formula	space group	case	method	remark	result	measured
BaSiF6	Fm-3m	(110) surface, 9.0 Å film	HSE12+SOC	-	calculated bandgap 7.3 eV	-
orthorhombic KTlCu2Cl4 (100) surface	I222	11.0-Å-thick slab	N12	-	E_vac − E_CBM 3.2 eV	-
monoclinic Ca4BiSb3O14	C2/m	-	PBEsol	-	CBM effective mass 0.33 m_0	-
Nb2Co2In	P4/mbm	(100) surface, 7.0 Å film	r2SCAN+rVV10	-	DOS within ~0.2 eV of E_F 0.875 states/eV per atom	-
Ti3TaC	C2/m	neutral Ta vacancy, 30-atom cell	AM05	-	DOS within ~0.4 eV of E_F 1.029 states/eV per atom	-
cubic MgFeRhPt	F-43m	Ni incorporated on the Rh sublattice, 1 of 8 replaced	r2SCAN	-	DOS within ~0.4 eV of E_F 0.641 states/eV per atom; spin polarisation in the vicinity of the Fermi level -58.14 %; total spin magnetic moment of the cell 34.46 μ_B; largest single-site spin moment (m_max) 3.515 μ_B	-
hexagonal MoSTe	P63mc	N incorporated on the S sublattice, 1 of 8 replaced	r2SCAN+rVV10	doubtful: the moment doesn't fit the electron count, so bands are partly filled on this k-mesh	total spin magnetic moment of the cell 0.556 μ_B; largest single-site spin moment (m_max) 0.137 μ_B	-
tetragonal RaPo3 (100) surface	P4/mbm	12.3-Å-thick slab	PBEsol	-	valence band maximum below the vacuum level 4.6 eV	-
rhombohedral BiFeO3	R3c	Co substituting for Fe, 1 in 6	PBEsol	-	total spin magnetic moment of the cell 0.997 μ_B; largest single-site spin moment (m_max) 3.601 μ_B	-
hexagonal Zr3Pt2PdZn3 (10-10) surface	P-62m	6.2-Å-thick slab	SOGGA	-	electron work function 3.8 eV	-
scheelite-type YVO4	-	In incorporated on the vanadium sublattice, 1 of 4 replaced	HSE06	-	calculated largest energy gap near the Fermi level 1.948 eV; calculated HOMO-LUMO energy gap ΔE_HL 1.837 eV; total spin magnetic moment of the cell 2 μ_B; largest single-site spin moment (m_max) 0.615 μ_B	YVO4 (I41/amd): optical gap = 3.78 eV (at an unstated temperature, by optical absorption, on a single crystal)
orthorhombic ZnSiP2	Fdd2	-	r2SCAN	-	V/N 19 Å³/atom	-